First-principles data

1. alpha-GeTe (R3m), (11-20) surface, 6.2 Å film: PBE0@PBE computed band gap 1.36 eV; vs expt.: bulk GeTe (R3m): optical gap 0.8 eV (crystalline, approximate absorption edge, probably Burstein-shifted above the true gap)
2. Hf2ZrTi2N5 (I4/mmm), (110) surface, 6.6 Å film: PBEsol computed band gap 0.00 eV
3. Si₄C (100) (I-4m2), 3.5 Å thick: r2SCAN computed band gap 0.19 eV; vs expt.: Si0.8C0.2 (alloy, amorphous): band gap 2.0 eV (film, plasma-deposited from SiH4 and C2H4)
4. TiTaRe2 (Fm-3m): LDA computed band gap 0.00 eV
5. diamond cubic silicon (001) (Fd-3m), hydrogen-terminated film, 4.1 Å thick: PBEsol computed band gap 2.07 eV; vs expt.: bulk Si (adamantine, Fd-3m): band gap 1.12 eV (300 K)
6. SrBaPbF₆ (P3m1): PBEsol computed band gap 4.77 eV
7. Mo (Im-3m), (001) surface, 6.3 Å film: RPBE computed band gap 0.00 eV; vs expt.: bulk Mo (Im-3m): band gap 0 eV (a metal, no gap)
8. KSbS2 (C2/c): PBEsol computed band gap 1.33 eV; vs expt.: band gap 1.67 eV (polycrystal, 300 K, database entry flagged as not calculated)